With HSE06+D3, we obtain for AlSbSe3 in No. 36 a formation energy per atom of -0.6 eV atom⁻¹.
With DFT (r2SCAN), we obtain for Sr3GeBr2 in C2/m an average volume per atom of 35 Å³ per atom.
With hybrid DFT (HSE06), we obtain for Ba(C6H4O2N)(NO3) in P-1 a calculated E_g (direct) of 4.45 eV.
Calculations on SF6 in No. 12 with hybrid DFT (HSE06) yield a calculated E_g (direct) of 9.24 eV.
With r²SCAN+rVV10, we obtain for Sr3Li4P4 in No. 71 a formation energy per atom of -1.1 eV atom⁻¹.
With G₀W₀@HSE06, we obtain for Mg4VO5 in I4/m a smallest same-spin direct gap from G0W0 on top of HSE06 of 4.31 eV, a splitting between majority- and minority-spin conduction band edges in HSE06-based G0W0 of 0.00 eV, a G0W0 quasiparticle band gap with an HSE06 starting point of 4.31 eV and a VBM exchange splitting ΔE_ex (G₀W₀/HSE06) of 0.00 eV.
Calculations on MoMnO4 in No. 15 with r²SCAN+U yield a calculated E_g (direct) of 2.60 eV.
With DFT (r2SCAN), we obtain for V3Se4 in No. 12 (without spin polarization) a mass per unit volume of 6.36 g/cm^3, an energy of cohesion of 4.24 eV atom⁻¹ and a density of states at the Fermi energy of 0.661 per eV per atom.
Calculations on TiFeSbO6 in No. 102 with r²SCAN+U yield a G of 108 GPa and an elastic modulus (E) of 278 GPa.
Calculations on Sc3SbTe3 in Pm-3m with DFT (r2SCAN) yield a magnetic moment per atom of 0.0 μ_B/atom.
Calculations on the (2 1 3) face of GaFe2AgTe4 in No. 121 with r²SCAN+rVV10 yield a specific surface energy of 0.5 J m⁻².
With hybrid DFT (HSE06), we obtain for Ba2In2O5 in Ima2 a calculated bandgap of 2.2 eV. As measured, Ba2In2O5 (Ima2) has an optical gap of 2.94 eV (at an unstated temperature, by diffuse reflectance spectroscopy, on a polycrystal).
With r²SCAN+U, we obtain for the (1 0 0) face of Mn2CaF6 in No. 136 a specific surface energy of 0.6 J m⁻².
With diffusion Monte Carlo on cohesion (with LDA's fixed nodes), we obtain for CaHPO4 in P1 an E_coh (DMC) of 5.28 eV atom⁻¹.
Calculations on ScHBr2 in No. 71 with diffusion Monte Carlo on cohesion (with LDA's fixed nodes) yield an E_coh (DMC) of 3.71 eV atom⁻¹.
Calculations on Ce2Cu2Hg in Cmmm with hybrid DFT (HSE06) yield a calculated bandgap of 0.0 eV.
Calculations on BaSeF in No. 12 with r²SCAN+rVV10 yield a mass per unit volume of 5.40 g/cm^3, a formation energy with respect to competing phases of -15 meV atom⁻¹ and an energy of cohesion of 4.89 eV atom⁻¹.
Calculations on Ca2BiInO6 in R3 with DFT (r2SCAN) yield a mass per unit volume of 6.09 g/cm^3, a formation energy with respect to competing phases of 20 meV atom⁻¹ and an energy of cohesion of 4.74 eV atom⁻¹.
With the RPA on a reaction (on r²SCAN's orbitals, with some energies from r²SCAN), we obtain for LaCaLiH6 in No. 143 (remark: from its rivals) an average H2 desorption energy for complete release (RPA) of 1.75 eV per molecule.
Calculations on FeCaLiF6 in No. 163 with hybrid DFT (HSE06) (remark: the magnetic order is undecided) yield a highest magnetic moment on any atom of 4.13 Bohr magnetons, a μ_0M of 0.00 T and an energy change from FM to the most stable non-FM ordering of 0.0 meV per magnetic atom.
With r²SCAN+D4, we obtain for SbSiTe3 in No. 148 a magnetic moment per atom of 0.0 μ_B/atom.
Calculations on Ca5P8 in C2/m with r²SCAN+rVV10 yield a calculated bandgap of 1.4 eV.
With DFT (r2SCAN), we obtain for RuLi2O3 in No. 12 a G of 81 GPa and an elastic modulus (E) of 202 GPa.
Calculations on V2OF5 in No. 1 with r²SCAN+U yield an average volume per atom of 13 Å³ per atom.